Calculated properties

compound	space group	system	functional	remark	result	observed
10H-silicon carbide	P3m1	uniaxial [0001] strain of -1%	HSE06	-	theoretical minimum direct band gap 4.156 eV	unstrained SiC (3C, F-43m): smallest direct gap 5.8 eV (X5v-X1c critical point transition, assigned with band calculation, reflectivity)
CuPt-ordered Ga0.5Al0.5As	-	under 1 GPa pressure	vdW-DF3-opt2	-	cell volume per atom 22.9 Å3/atom	-
magnesium tin nitride (MgSnN2)	Cm	-	r2SCAN	-	E_f -0.44 eV atom⁻¹	-
CaMgCdSb2	Cm	-	GLLB-SC	-	theoretical band gap Eg 1.19 eV	-
ordered In0.25Ga0.75Sb0.25As0.75	Amm2	-	HSE06	-	theoretical minimum direct band gap 0.585 eV; directional harmonic mean hole mass ⟨1/mh*⟩⁻¹ 0.093 m0	-
Sc2FeCuCo4C2	I4/mmm	-	SevenNet-l3i5 (machine-learned potential)	-	E_f -0.27 eV atom⁻¹	-
MgTl2SiSe4	I-42m	-	HSE06	-	density 5.916 g cm⁻³; nearest-neighbor distance averaged over all atoms 2.579 Å; a-axis lattice constant 8.151 Å; unit-cell parameter c 6.566 Å; average of the 2 shortest interatomic distances from the Se site 2.450 Å	-
ordered V3Mo1.5W0.5	Amm2	-	PET-OMAD-S (machine-learned potential)	-	cell volume per atom 13.9 Å3/atom	-
Mg2Zn4S5Te	P3	-	r2SCAN+SOC	-	directional harmonic mean hole mass ⟨1/mh*⟩⁻¹ 0.503 m0	-
Ti2W2CN	Imm2	-	r2SCAN+SOC	-	cell volume per atom 12.3 Å3/atom	-
PbGe2Si5	Cm	-	LDA	doubtful: the gap is so narrow that the bands may be crossed or inverted	theoretical minimum direct band gap 0.440 eV	-
SrCuPdGa2	I-4m2	-	HSE06	doubtful: it includes the strain energy of another functional's geometry	E_f -0.53 eV atom⁻¹	-
RhNi2Al3	P-3m1	-	PBEsol	-	elastic modulus C33 348.8 GPa; elastic modulus C44 45.97 GPa; direction-averaged Drude plasma frequency 6.226 eV; free-carrier plasma energy in the ab plane 6.152 eV; c-axis Drude plasma frequency 6.371 eV; product of resistivity and electron mean free path, averaged over directions 8.032 10⁻¹⁶ Ω m²	-
ordered GaP0.75As0.25	P3m1	+1% equibiaxial strain in (11-20), other strain components zero	HISS	-	theoretical band gap Eg 2.11 eV	GaP0.75As0.25 (alloy, F-43m): band gap 2.12 eV (300 K, indirect, single-crystal epitaxial film, optical measurement)
orthorhombic Cu3AsS4	-	under biaxial strain of +1% in the (100) plane	HSE12s	-	theoretical band gap Eg 1.66 eV	unstrained Cu3AsS4 (Pmn21): band gap 1.24 eV
Pb3TeO4I2	Amm2	-	MS-B86bl	-	cell volume per atom 23.4 Å3/atom	-
ordered Hg0.75Zn0.25Se	R3m	under biaxial strain of -1% in the (11-20) plane	r2SCAN	-	cell volume per atom 27.5 Å3/atom	-
PbSTe	P63mc	-	rVV10	-	density 6.975 g cm⁻³; nearest-neighbor distance averaged over all atoms 2.983 Å; a-axis lattice constant 4.198 Å; unit-cell parameter c 11.44 Å; average of the 6 shortest interatomic distances from the Pb site 3.043 Å	-
Cd2ZnSe3	P3m1	-	HSE06	-	density 5.403 g cm⁻³; nearest-neighbor distance averaged over all atoms 2.562 Å; a-axis lattice constant 4.233 Å; unit-cell parameter c 10.44 Å; average of the 4 shortest interatomic distances from the Se site 2.600 Å	-
MgPb3Sn2S6	P3m1	in the unit cell of MgPb3Sn2Se6	HSE06	-	theoretical band gap Eg 1.36 eV	-
Ti4InSnC2	P-6m2	-	r2SCAN	-	cell volume per atom 14.9 Å3/atom	-
RbK2NaCl4	P2/m	-	rev-vdW-DF2	-	cell volume per atom 30.5 Å3/atom	-
Zr2TiNbN4	P3m1	-	PET-OMat-S (machine-learned potential)	-	shear modulus (VRH average) 119.8 GPa; E_Hill 309.7 GPa; elastic modulus C11 455.9 GPa; elastic modulus C12 152.8 GPa; elastic modulus C13 133.5 GPa; elastic modulus C33 495.5 GPa	-
Cu2AgVTe4	P-42m	-	TM	-	E_f -0.15 eV atom⁻¹	-